DFT results

antiperovskite Co3PdN
functional: r2SCAN
unit cell dimension a: 3.790 Å
mass per unit volume: 9.067 g/cc
⟨dNN⟩: 2.052 Å
experimental value: Co3PdN (Pm-3m): a = 3.806 Å (film, synchrotron X-ray diffraction)

1T-SnSe2 [P-3m1, #164]
functional: rVV10
unit cell dimension a: 3.935 Å
length of lattice vector c: 6.039 Å
mass per unit volume: 5.673 g/cc
⟨dNN⟩: 2.785 Å
average distance from Se to its 3 nearest neighbors: 2.785 Å
experimental value: a = 3.799 Å (CdI2 type (C6)), density 6.01 g/cm³ (trigonal)

ordered Sn0.2Si0.8C [I-4, #82]
functional: r2SCAN
unit cell dimension a: 7.083 Å
length of lattice vector c: 4.496 Å
mass per unit volume: 4.286 g/cc
⟨dNN⟩: 1.913 Å

4H-SiC [P63mc], -3.6% biaxial strain in the (0001) plane
functional: r2SCAN
unit cell dimension a: 2.966 Å
length of lattice vector c: 10.14 Å
mass per unit volume: 3.447 g/cc
⟨dNN⟩: 1.834 Å
shortest bond length from C to its first coordination sphere: 1.833 Å
maximum distance from C to its first-shell neighbors: 1.882 Å
experimental value: unstrained SiC (4H, P63mc): a = 3.081, c = 10.085 Å; unstrained SiC (mixed 4H and 6H, P63mc): density 3.21 g/cm³ (ceramic, sintered with 1.5 wt% C added, about 0.6 wt% O in powder)

ordered Mg0.4Hg0.2Zn0.4Se [I-4m2, #119]
functional: r2SCAN
unit cell dimension a: 4.144 Å
length of lattice vector c: 29.60 Å
mass per unit volume: 5.063 g/cc
⟨dNN⟩: 2.519 Å
shortest bond length from Hg to its first coordination sphere: 2.659 Å
maximum distance from Hg to its first-shell neighbors: 2.659 Å

Kr [Pm-3n], at 6 GPa
functional: HSE06+D3
unit cell dimension a: 6.333 Å
mass per unit volume: 4.383 g/cc
⟨dNN⟩: 3.260 Å
shortest bond length from Kr to its first coordination sphere: 3.166 Å
maximum distance from Kr to its first-shell neighbors: 3.878 Å
relative volume change: -45.59 %
experimental value: Kr (solid, Fm-3m) at ambient pressure: density 3.09 g/cm³ (solidified gas)

Zn4SeS3F4 [P1, #1]
functional: r2SCAN
unit cell dimension a: 5.950 Å
b: 6.260 Å
length of lattice vector c: 6.546 Å
mass per unit volume: 3.535 g/cc
⟨dNN⟩: 2.012 Å

BaPtBiO6 [P312, #149]
functional: r2SCAN
unit cell dimension a: 5.445 Å
length of lattice vector c: 5.763 Å
mass per unit volume: 7.152 g/cc
⟨dNN⟩: 2.069 Å
shortest bond length from Ba to its first coordination sphere: 2.686 Å
maximum distance from Ba to its first-shell neighbors: 2.686 Å